[HSE06@PBE] ordered Ge0.5Si0.5O2 in C222_1: calculated band gap = 5.94 eV
[SCAN] Mg2AsI in P3m1, (11-20) surface, 4.1 Å film (remark: doubtful: it includes the strain energy of another functional's geometry): surface energy = 0.41 J/m2
[DFT (PBEsol)] ilmenite-type magnesium metastannate in R-3: energy of formation = -2.20 eV/atom
[DFT-LDA] HfZr2N3 in P-3m1, (10-10) surface, 11.2 Å film: work function = 4.05 eV
[DFT (PBEsol)] α-Sn in Fd-3m, (001) surface, 16.4 Å film, hydrogen-capped: distance between the film's outermost nuclei other than H = 14.57 Å, shortest distance between two atoms other than H = 2.808 Å
[DFT (PBEsol)] ordered ZnS0.5Se0.5 in P-4m2, neutral Cu interstitial, 32-atom cell: largest shift of a host atom = 0.116 Å
[r2SCAN meta-GGA] α-magnesium chloride in R-3m, 2D form, 2 layers: calculated smallest direct gap = 6.838 eV; vs expt.: bulk MgCl2 (R-3m): band gap = 9.2 eV
[DFT (PBE)] HfSnO4 in Cmmm, (010) surface, 3.4 Å film: surface energy = 1.92 J/m2
[DFT (PBE)] LiFeAs in P4/nmm, (100) surface, 3.8 Å film: mean distance to the nearest neighbour = 2.430 Å, distance between the film's outermost nuclei = 2.214 Å, shortest distance between two atoms = 2.361 Å
[revPBE+D3(BJ)] Zn6S3SeTe2 in Pmm2, neutral Li interstitial, 24-atom cell, from the pure elements: defect formation energy = 0.57 eV
[DFT-LDA] ordered Sc0.6In0.4N in Immm, neutral Sc-on-In antisite, 30-atom cell, from the pure elements (remark: doubtful: it includes the strain energy of another functional's geometry): defect formation energy = -4.76 eV
[PBE+D4] hexagonal cesium magnesium chloride: calculated band gap = 5.12 eV; vs expt.: band gap = 8.5 eV